Simulation summary

Q: What does SevenNet-0 (machine-learned potential) give for MgCdHfGeO$_6$ (No. 146)?
A: The formation energy from the elements is -2.3 eV per atom.

Task: estimate the LDA result for ordered WS$_{0.75}$Te$_{1.25}$ (No. 156).
Answer: formation energy from the elements -0.4 eV per atom

Task: estimate the LDA result for Mo$_3$TiN$_4$ (No. 166).
Answer: formation energy from the elements -1.2 eV per atom

Q: What does GGA-PBE give for Ti$_2$NbCN$_2$ (No. 156)?
A: The formation energy from the elements is -1.3 eV per atom.

Q: What does GGA-PBEsol give for θ-tantalum(III) nitride (No. 187)?
A: The formation energy from the elements is -1.4 eV per atom.
As measured, TaN (phase not stated) has a formation enthalpy of -58.2 kcal/mol (298 K).

Task: estimate the PBE+U result for CdHgV$_2$O$_7$ (No. 46).
Answer: formation energy from the elements -1.9 eV per atom

Task: estimate the GGA-PBE result for rutile GeO2 (P42/mnm) (remark: doubtful: it includes the strain energy of another functional's geometry).
Answer: formation energy from the elements -1.6 eV per atom
In experiments on it, the formation enthalpy is -580.1 kJ/mol, or -2.004 eV/atom (298.15 K).

Task: estimate the SCAN result for Mo$_6$AlSn (No. 200) (remark: doubtful: it includes the strain energy of another functional's geometry).
Answer: formation energy from the elements -0.1 eV per atom